Simulation summary

At the r2SCAN molecular dynamics level, the recoil ejection of H from the surface of Si(100)-(2×1), with one OH and one H on each dimer, and every OH on the same side of the row (1.18 nm² slab at 0 K, outermost H launched along the outward normal, 1 bond to substrate O) (remark: this method missed its lab check on differences between elements' cohesive energies; from the kinematics of one elastic head-on hit from behind, so not a sputtering threshold) shows a minimum He ion energy needed to transfer the threshold recoil energy of 8.31 eV, a minimum Ne ion energy needed to transfer the threshold recoil energy of 29.5 eV, a minimum Ar ion energy needed to transfer the threshold recoil energy of 55.6 eV, a minimum Kr ion energy needed to transfer the threshold recoil energy of 114 eV, a minimum Xe ion energy needed to transfer the threshold recoil energy of 177 eV and an electron energy E_e required to produce the threshold recoil in a head-on elastic collision of 2.45 keV. According to HSE06 on r2SCAN geometries, an O atom (bonded to 2 In, 1 Ga and 1 Zn; 3.01 Å from the defect) at an O vacancy (charge 0; the missing O was bonded to 2 In and 1 Ga; nearest metals Ga at 1.6 Å, In at 1.8 Å, In at 2.4 Å, Ga at 3.3 Å and Zn at 3.4 Å) in a-InGaZnO4 cooled at a rate of 3 × 10¹² K/s (remark: such values missed their lab check; a learned potential made the glass) has a ¹⁷O quadrupole coupling C_Q (eQV_zz/h) of -2.93 MHz. At the PBEsol level, the solute Mn on the (111) surface of Cu (Fm-3m) (unreconstructed, with the A step (close-packed, with a square microfacet), on the vicinal (557) surface with terraces 12.4 Å wide, one Mn per 7.6 Å of step, with Mn in place of a top-layer Cu atom in the terrace's middle) shows a μ(Mn) of 3.8 μB. At the CCSD(T)//ωB97X-D3(BJ) level, the gas-phase ion-pair formation e⁻ + InOF → InF⁺ + O⁻ + e⁻ (remark: not checked against measurements) shows a thermochemical threshold at 0 K of 10.71 eV. At the r2SCAN + Boltzmann transport with a constant mean free path level, Y2Ni2Sn (Immm) (crystal structure from r²SCAN, cell edges a, b, c in order of increasing length) (remark: not checked against measurements) shows an orbital MR (B ⊥ I, Bλ = 100 T nm, three-axis average) of 1.6 %, an orbital MR (B ⊥ I, Bλ = 1000 T nm, three-axis average) of 47 %, an orbital contribution to the longitudinal magnetoresistance at Bλ = 100 T nm, averaged over x, y and z of 0.65 % and an orbital contribution to the longitudinal magnetoresistance at Bλ = 1000 T nm, averaged over x, y and z of 14 %. According to PBE0-D3(BJ)//ωB97X-D3(BJ), the gas-phase dissociation tBu-dad → (CH3)3CNCHCHNC(CH2)(CH3)2 + H (parent molecule: 1,4-di-tert-butyl-1,4-diazabutadiene) (remark: not checked against measurements) has a D_0 of 4.18 eV. Measurements on Co2B (I4/mcm) find an ordered moment of 0.8 μB (tetragonal CuAl2-type, for Co). According to RPBE//rev-vdW-DF2, Co2B (I4/mcm) (remark: only collinear orders in a small cell were searched) has a total magnetization per formula unit of 2.09 μB and a site magnetic moment (max.) of 1.06 μB. According to r2SCAN on HSE06 geometries, Cu incorporated on the Ti sublattice in rutile TiO2 (P42/mnm) (charge +2, spin 5/2, about C1 symmetry, nucleus: O with 3 Ti at 1.91 to 2.03 Å, 3.51 Å from the atom with the most spin, mean of 2 alike) (remark: a lower, rearranged state exists; in a test radical the isotropic part was over 25% off the all-electron value) has an isotropic ¹⁷O HFCC of -1.36 MHz and a uniaxial hyperfine constant b of the oxygen-17 nucleus (A∥ = a + 2b) of -1.18 MHz. According to PBE0-D3(BJ)//ωB97X-D3(BJ), the dissociation of SiHFClBr into SiHFBr and Cl in the gas phase (remark: not checked against measurements) has a D_0 of 4.70 eV. According to DD-PBE0 on HSE06 geometries, a hafnium–oxygen divacancy in HfO2 (Pca21) (charge -1, spin 1/2, on the O site with 3 Hf at a mean 2.10 Å, about C1 symmetry, nucleus: Hf with 7 O at 2.06 to 2.25 Å, 3.79 Å from the atom with the most spin) (remark: this charge is never the stable one; the electron may be partly the host's own) has a local spin population from Voronoi analysis of 0.003 electrons. According to optB88-vdW//rev-vdW-DF2, C–H bond scission in adsorbed ethylcyclopentadienyl to give cyclo[C(CHCH3)CHCHCHCH]* + H* on Co(0001) (remark: the same calculation in rev-vdW-DF2 missed its lab check) has an activation barrier relative to the adsorbed reactant of 0.52 eV. According to r2SCAN+rVV10, an adatom of Y on free-standing monolayer 2H-MoTe2 (remark: such values missed their lab check) has a (2+/+) charge transition level above the VBM of -0.02 eV, a (2+/+) charge transition level below the CBM of 1.19 eV, a charge-state transition energy E(+2/+1) on the absolute vacuum scale of -5.09 eV, a (+/0) charge transition level above the VBM of 0.71 eV, a (+/0) charge transition level below the CBM of 0.46 eV and a charge-state transition energy E(+1/0) on the absolute vacuum scale of -4.36 eV.